r²SCAN predicts that orthorhombic TaVN2 (Pmm2, No. 25) has a volume of 10 Å^3/atom. GFN1-xTB (tight binding) predicts that zinc-blende Si0.5Ge0.5 (F-43m, No. 216) (-0.5% biaxial strain in the (001) plane) has a volume of 23 Å^3/atom. PBEsol gives tetragonal WSiC2 (P-4m2, No. 115) a volume of 12 Å^3/atom. PBEsol predicts that Ti2CSn MAX phase (P63/mmc, No. 194) (+1% uniaxial strain along [0001]) has a volume of 15 Å^3/atom. PW91 gives hexagonal CuAl (P63/mmc, No. 194) a volume of 14 Å^3/atom. Experimentally, CuAl (C2/m) has a volume of 14.03 Å³/atom (diffraction). r²SCAN predicts that Mg3ZnO4 (P4/mmm) (-2.4% biaxial strain in the (001) plane) has a volume of 9 Å^3/atom. PBE predicts that tetragonal OsO2 (P42/mnm, No. 136) has a volume of 11 Å^3/atom. In experiments on it, the volume is 10.75 Å³/atom (diffraction). PBEsol gives tetragonal Rb (I4/mmm, No. 139) a volume of 87 Å^3/atom. Experiment gives Rb (Im-3m) a volume of 88.56 Å³/atom (90 K, diffraction). PBE predicts that Au has a volume of 18 Å^3/atom. Experimentally, it has a volume of 16.96 Å³/atom (diffraction). PBE gives cubic Zr (Fm-3m, No. 225) a volume of 23 Å^3/atom. Experimentally, Zr (Im-3m) has a volume of 23.72 Å³/atom (diffraction). PBE predicts that cubic Li3Ag (Pm-3m, No. 221) has a volume of 17 Å^3/atom. PBEsol gives AlAs a volume of 23 Å^3/atom. In experiments on it, the volume is 22.67 Å³/atom (diffraction). LDA gives HfSiO4 (I41/amd) a volume of 10 Å^3/atom. Experiment gives HfSiO4 (I41/amd) a volume of 10.73 Å³/atom (diffraction). PBEsol predicts that Ta2RuCu (I4/mmm) has a volume of 15 Å^3/atom. MACE-MPA-0 (machine-learned potential) gives Ir a volume of 14 Å^3/atom. In experiments on Ir (Fm-3m), the volume is 14.15 Å³/atom (diffraction). PET-OMat-S (machine-learned potential) gives alpha-LiAlO2 (-4.5% uniaxial strain along [0001]) a volume of 8 Å^3/atom. In the lab, unstrained LiAlO2 (P41212) shows a volume of 10.43 Å³/atom (345 K, diffraction). LDA gives ZnO a volume of 11 Å^3/atom. Measurements on it find a volume of 11.90 Å³/atom (298 K, diffraction). PBEsol gives tetragonal V3NbN4 (P4/mmm, No. 123) a volume of 9 Å^3/atom. PBEsol predicts that rhombohedral perovskite KNbO3 (at 2 GPa) has a volume of 13 Å^3/atom. Experimentally, KNbO3 (P4mm) at ambient pressure has a volume of 12.98 Å³/atom (diffraction). PBEsol+D3(BJ) predicts that 2H-SiC (P63mc, No. 186) (+1% biaxial strain in the (0001) plane) has a volume of 10 Å^3/atom. Experiment gives unstrained SiC (P63mc) a volume of 10.34 Å³/atom (diffraction). PBEsol gives B2 AuZn (+0.5% uniaxial strain along [111]) a volume of 15 Å^3/atom. In the lab, unstrained AuZn (Pm-3m) shows a volume of 16.23 Å³/atom (diffraction). PET-OMat-S (machine-learned potential) gives delafossite CuGaO2 (R-3m) a volume of 11 Å^3/atom. When CuGaO2 (R-3m) is measured, the volume is 11.32 Å³/atom (diffraction). PBEsol gives cubic CrW (Pm-3m, No. 221) a volume of 13 Å^3/atom. PBEsol predicts that cubic BaF2 (Fm-3m) has a volume of 19 Å^3/atom. Experimentally, it has a volume of 19.86 Å³/atom (diffraction).